Computed values

| Compound | Space group | Case | measured | Theory | Remark | Result |
|---|---|---|---|---|---|---|
| hematophanite (Pb4Fe3O8Cl) | - | pressure: 3 GPa | Pb4Fe3O8Cl (P4/mmm) at ambient pressure: ordered moment 3.94 μB (for Fe, 10 K, neutron powder diffraction) | WC | - | near-Fermi-level density of states (DOS, window half-width ≈ 0.4 eV) 0.388 states/eV per atom; near-EF spin polarization -46.14 %; maximum atom-resolved spin moment 3.758 μ_B |
| monoclinic LiCuSnTe3 | P2_1/m | - | - | vdW-DF2 | - | near-Fermi-level density of states (DOS, window half-width ≈ 0.4 eV) 0.255 states/eV per atom |
| monoclinic HfTa2TiO8 | P2/m | pressure: 7.5 GPa | - | DFT (PBEsol) | - | near-Fermi-level density of states (DOS, window half-width ≈ 0.4 eV) 0.400 states/eV per atom; near-EF spin polarization 32.32 %; maximum atom-resolved spin moment 0.656 μ_B |
| monoclinic Mg2Hg2Zn3CuS8 | Pm | in the Mg2Hg2Zn3CdS8 lattice | - | DFT (PBEsol) | - | near-Fermi-level density of states (DOS, window half-width ≈ 0.4 eV) 0.309 states/eV per atom |
| Ge3Bi2Te6 | R3m | at 0.5 GPa | - | vdW-DF | doubtful: the average over energy may be far from the value at the Fermi level itself, and can even change the other way | near-Fermi-level density of states (DOS, window half-width ≈ 0.4 eV) 0.278 states/eV per atom |
| orthorhombic NTe | Cmcm | P21/c before relaxation | - | LDA (VWN) | - | near-Fermi-level density of states (DOS, window half-width ≈ 0.4 eV) 0.225 states/eV per atom |
| monoclinic HfZr2VTe8 | P2/m | - | - | r²SCAN+D3(BJ) | - | near-Fermi-level density of states (DOS, window half-width ≈ 0.4 eV) 0.361 states/eV per atom; near-EF spin polarization 39.67 %; Voigt–Reuss–Hill shear modulus 16.14 GPa; isotropic Young's modulus in the Voigt–Reuss–Hill (VRH) scheme 40.79 GPa; maximum atom-resolved spin moment 1.883 μ_B; Poisson's ratio (Voigt–Reuss–Hill average) 0.263 |
| rhombohedral TaSnSi4CGe5 | R3 | - | - | hybrid DFT (HSE06) | - | near-Fermi-level density of states (DOS, window half-width ≈ 0.4 eV) 0.296 states/eV per atom |
| Ta3As2 | P4/m | on the lattice of V3As2 | - | rSCAN | - | near-Fermi-level density of states (DOS, window half-width ≈ 0.4 eV) 0.400 states/eV per atom |
| trigonal Nb3WTi2C6 | P-3m1 | - | - | MS1 | - | near-Fermi-level density of states (DOS, window half-width ≈ 0.4 eV) 0.336 states/eV per atom |
| CoPd5Ni6 | Pmm2 | - | - | DFT (PBEsol) | - | near-Fermi-level density of states (DOS, window half-width ≈ 0.4 eV) 1.550 states/eV per atom; near-EF spin polarization -59.05 %; maximum atom-resolved spin moment 1.848 μ_B |
| Ta5W3N6 | C2/m | - | - | BEEF-vdW | - | near-Fermi-level density of states (DOS, window half-width ≈ 0.4 eV) 0.408 states/eV per atom |